tetragonal FePt$_5$ in P4/mmm by MACE-MPA-0 (machine-learned potential) → cell volume per atom 15 Å³ per atom
tetragonal Co$_2$Al$_3$ in I4/mmm, at 4.5 GPa by r2SCAN → cell volume per atom 12 Å³ per atom
trigonal Sc$_2$TiO$_3$ in P$\bar{3}$m1 by MACE-MPA-0 (machine-learned potential) → cell volume per atom 11 Å³ per atom
monoclinic Mo$_3$Nb$_7$ in C2/m by r2SCAN → cell volume per atom 17 Å³ per atom
triclinic Al$_3$AuO$_6$ in P$\bar{1}$, at 4 GPa by r2SCAN → cell volume per atom 10 Å³ per atom
orthorhombic IrPtSi$_2$ in Pmc2$_1$ by vdW-DF-C09 → cell volume per atom 15 Å³ per atom
Ba4ZrTaRu2O12 in R-3m, -0.5% biaxial strain in the (0001) plane by MACE-MPA-0 (machine-learned potential) → cell volume per atom 15 Å³ per atom
Sn5Pb4Si3 in P3m1, +1.5% biaxial strain in the (11-20) plane by r2SCAN → cell volume per atom 34 Å³ per atom
NiAs-type IrSn in P6$_3$/mmc, at 6 GPa by HSE06 → cell volume per atom 19 Å³ per atom [observed: IrSn (P63/mmc) at ambient pressure: volume 19.05 Å³/atom (diffraction)]
cubic BaAlBr$_6$ in Fm$\bar{3}$m, at 3 GPa by r2SCAN → cell volume per atom 40 Å³ per atom
trigonal ScBN$_2$ in P3m1 by rev-vdW-DF2 → cell volume per atom 10 Å³ per atom
orthorhombic MoRu$_4$Al$_3$ in Cmmm by PBEsol → cell volume per atom 14 Å³ per atom
rhombohedral AuAg$_6$ in R$\bar{3}$m, at 7.5 GPa by PET-OMat-S (machine-learned potential) → cell volume per atom 17 Å³ per atom
orthorhombic ZnCd$_3$SeTe$_3$ in Amm2 by PET-MAD-S 1.6 (machine-learned potential) → cell volume per atom 32 Å³ per atom
monoclinic Pb$_2$BiNbO$_6$ in C2/m by SevenNet-0 (machine-learned potential) → cell volume per atom 16 Å³ per atom
orthorhombic Cs$_3$AuGe$_4$ in Pmmn, +1.2% biaxial strain in the (001) plane by MACE-MPA-0+D3(BJ) (machine-learned potential) → cell volume per atom 37 Å³ per atom [observed: unstrained Cs3AuGe4 (Pmmn): volume 35.69 Å³/atom (diffraction)]
tetragonal Al$_3$Cu$_4$ in I4/mmm by MS-B86bl → cell volume per atom 13 Å³ per atom
tetragonal Au$_3$Pd$_4$ in I4/mmm by HSE06 → cell volume per atom 16 Å³ per atom
cubic Sc$_3$BiO in Pm$\bar{3}$m by LDA → cell volume per atom 17 Å³ per atom
tetragonal W$_5$Ge$_3$ in I4/mcm, -3% biaxial strain in the (001) plane by MACE-MPA-0 (machine-learned potential) → cell volume per atom 15 Å³ per atom
tetragonal LiCa$_2$RuO$_6$ in I4/m, +1.6% uniaxial strain along [110] by r2SCAN → cell volume per atom 11 Å³ per atom
rhombohedral CaSiCl$_6$ in R$\bar{3}$ by HSE06 → cell volume per atom 24 Å³ per atom
In2Si2O7 in Fd-3m by GAM → cell volume per atom 10 Å³ per atom [observed: In2Si2O7 (C2/m): volume 11.89 Å³/atom (300 K, diffraction)]
cubic tetramanganese nitride (Mn$_4$N) in Pm$\bar{3}$m, +1.6% uniaxial strain along [111] by MACE-MPA-0 (machine-learned potential) → cell volume per atom 11 Å³ per atom [observed: unstrained Mn4N (Pm-3m): volume 11.57 Å³/atom (diffraction)]
cyclohexasulfur (elemental sulfur), -1.5% biaxial strain in the (11-20) plane by rev-vdW-DF2 → cell volume per atom 22 Å³ per atom [observed: unstrained S (R-3): volume 23.56 Å³/atom (183 K, diffraction)]
Zr$_2$GeC MAX phase in P6$_3$/mmc by r2SCAN+SOC → cell volume per atom 17 Å³ per atom
MoPt3Si2 in P4/mmm by optB88-vdW → cell volume per atom 15 Å³ per atom
monoclinic IrCu$_3$ in C2/m, +2% biaxial strain in the (001) plane by PET-MAD-S 1.6 (machine-learned potential) → cell volume per atom 13 Å³ per atom
In3GaSe3S in R3m by r2SCAN+D3(BJ) → cell volume per atom 27 Å³ per atom
tetragonal Cr$_2$PtPdNi$_2$ in P4/mmm by PET-OMat-S (machine-learned potential) (remark: not the ground state) → cell volume per atom 13 Å³ per atom
hexagonal Sc$_5$Ge$_3$ in P6$_3$/mcm by HISS → cell volume per atom 20 Å³ per atom
orthorhombic VPt$_3$ in Pmmn by SOGGA → cell volume per atom 14 Å³ per atom [observed: VPt3 (Pm-3m): volume 14.59 Å³/atom (diffraction)]